* AgYbGe in P-62m, hexagonal: SCAN total magnetic moment per atom 0.00 μB/atom
* UN in Fm-3m: DFT (r2SCAN) V/N 14.7 Å³ per atom; vs expt.: volume 14.62 Å³/atom (diffraction)
* double perovskite BiNaCs2Cl6: optB86b-vdW ΔEf -1.83 eV per atom
* ferrosilite (FeSiO3) in Pbca, orthorhombic: PBE+D3 (remark: D3 may have made this false; it relaxed far from the starting structure) m_spin(Fe) 3.36 Bohr magnetons
* rock salt BaO: RPBE V/N 22.4 Å³ per atom
* hexagonal LaBr3: MS2 V/N 31.4 Å³ per atom; vs expt.: volume 30.98 Å³/atom (diffraction)
* K2NiF4-type TiSr2O4: r2SCAN0 calculated smallest direct gap 4.84 eV
* spessartine garnet Al2Mn3Si3O12: HSEsol (remark: in its own antiferromagnetic order) total magnetic moment per atom 0.00 μB/atom